Computed values

With HSEsol, we obtain for cubic Cr1 S2 [Pa-3] a largest local magnetic moment (spin contribution) of 2.945 μ_B. With r²SCAN, we obtain for the neutral point defect Va(K) in tetragonal K2 O4 U1 [I4/mmm] (35-site supercell) a largest local magnetic moment (spin contribution) of 0.054 μ_B. With HSE03, we obtain for monoclinic Pt1 S7 Sn2 Te1 V1 [Cm] a largest local magnetic moment (spin contribution) of 1.832 μ_B. Calculations on orthorhombic Mn1 Se1 [Pmm2] with WC yield a largest local magnetic moment (spin contribution) of 3.956 μ_B. With r²SCAN+rVV10, we obtain for trigonal Ba1 O6 Pt1 Ru1(11-20) surface [P312] (5.3 Å thick film) a largest local magnetic moment (spin contribution) of 0.823 μ_B. Calculations on tetragonal Cl5 Cs2 Ni1(100) surface [I4mm] (10.8 Å thick film) with PBEsol yield a largest local magnetic moment (spin contribution) of 0.661 μ_B. With PBEsol, we obtain for inverse Heusler Mn2CoGe [F-43m] (remark: doubtful) a largest local magnetic moment (spin contribution) of 2.639 μ_B. With PBEsol, we obtain for monoclinic Gd1 K1 O3 Pd1(100) surface [C2/m] (6.3 Å thick film) a largest local magnetic moment (spin contribution) of 6.833 μ_B. With LDA+U, we obtain for cubic F6 In2 Mn1 Zn1 [Fm-3m] a largest local magnetic moment (spin contribution) of 4.680 μ_B. With r²SCAN+rVV10, we obtain for the point defect Li(Cu) in tetragonal Cu6 Mn1 O8 [I4/mmm] (1 of 12 replaced) (remark: doubtful: the result may have an error that comes from the set-up or the analysis) a largest local magnetic moment (spin contribution) of 3.486 μ_B. In experiments on Sr2CoGe2O7 (P-421m), the ordered moment is 2.81 μB (for Co, 2.5 K, neutron powder diffraction). Calculations on melilite Sr2CoGe2O7 with r²SCAN+rVV10 yield a largest local magnetic moment (spin contribution) of 2.537 μ_B. Calculations on the (110) surface of Y2NiF8 [C2/m] (11.0 Å film) with HSE03 yield a largest local magnetic moment (spin contribution) of 1.790 μ_B. Calculations on langasite Ba3Fe3Si2TaO14 with AM05 (remark: not the ground state) yield a largest local magnetic moment (spin contribution) of 3.956 μ_B. With r²SCAN, we obtain for hexagonal Gd2O2S(10-11) surface (5.9 Å thick film) a largest local magnetic moment (spin contribution) of 6.913 μ_B. Calculations on rhombohedral Fe9 Nb2 Zr1 [R-3m] with HSE06 yield a largest local magnetic moment (spin contribution) of 2.775 μ_B. Calculations on the neutral point defect Va(Sn) (site 1 of 4) in a sheet of ordered Mg0.5Zn0.5Sn2O3 (36-site supercell) with HSE06 (remark: doubtful) yield a largest local magnetic moment (spin contribution) of 0.117 μ_B.